GGA-PBEsol predicts that VNb4Ta3Zr4N4 (I4mm) has a volume of 14.7 Å3/atom.
GGA-PBEsol predicts that NiBaGe (Cmce) has a volume of 24.3 Å3/atom. Experimentally, NiBaGe (Pnma) has a volume of 25.03 Å³/atom (293 K, diffraction).
rVV10 gives Pt2HfS6 (R-3) a volume of 20.8 Å3/atom.
r2SCAN meta-GGA predicts that TaGaSrO5 (C2/c) has a volume of 13.6 Å3/atom.
GGA-PBEsol predicts that Ga2SSeTe (Cc) has a volume of 26.1 Å3/atom.
r2SCAN+D3(BJ) gives double perovskite PtZnLa2O6 a volume of 12.5 Å3/atom.
r2SCAN meta-GGA predicts that LaPtAuAl2 (P4/nmm) has a volume of 20.2 Å3/atom.
HSE06 hybrid DFT gives Ag2BaGeS4 (I222) a volume of 24.0 Å3/atom. As measured, Ag2BaGeS4 (I-42m) has a volume of 23.36 Å³/atom (diffraction).
HSEsol predicts that PdNi4Ir4 (I4/mmm) has a volume of 12.7 Å3/atom.
r2SCAN meta-GGA gives V (Pm-3n) a volume of 13.5 Å3/atom. In experiments on V (Im-3m), the volume is 13.72 Å³/atom (diffraction).
PET-OMat-S (machine-learned potential) predicts that RhSb2 (P21/c) has a volume of 22.5 Å3/atom. Measurements on it find a volume of 21.58 Å³/atom (diffraction).
r2SCAN meta-GGA predicts that ZnPd2Mg (P4/mmm) has a volume of 14.8 Å3/atom.
GGA-PBEsol gives Ga2WTi2 (P4/mbm) a volume of 15.4 Å3/atom.
MACE-MPA-0 (machine-learned potential) predicts that Al2BAs3 (I-4m2) has a volume of 20.1 Å3/atom.
GGA-PBEsol predicts that La2Sb (Pnma) (remark: doubtful: it relaxed to a cell whose proportions differ from the given one's by over 8%) has a volume of 30.3 Å3/atom. Measurements on La2Sb (I4/mmm) find a volume of 32.32 Å³/atom (diffraction).
GGA-PBEsol predicts that Al3CoPtRh (P4mm) has a volume of 13.0 Å3/atom.
GGA-PBEsol gives Ta4V4FeCo3 (P422) a volume of 13.8 Å3/atom.
HSE06 hybrid DFT predicts that NiCo3Ti2Si3Ge (P1) has a volume of 12.7 Å3/atom.
TM gives MgHfO3 (R-3) a volume of 11.4 Å3/atom.
rVV10 gives Nb2TiSnS8 (Cm) a volume of 20.8 Å3/atom.
GGA-PBEsol predicts that InPdHf (P-62m) has a volume of 18.6 Å3/atom.
PET-OMat-S (machine-learned potential) predicts that AlIn3N2P2 (Pm) has a volume of 21.3 Å3/atom.
PET-OMAD-S (machine-learned potential) gives Hg3S2Te (Cc) a volume of 28.1 Å3/atom.
HSE06 hybrid DFT gives AlInAu2Te4 (I-42m) a volume of 31.5 Å3/atom.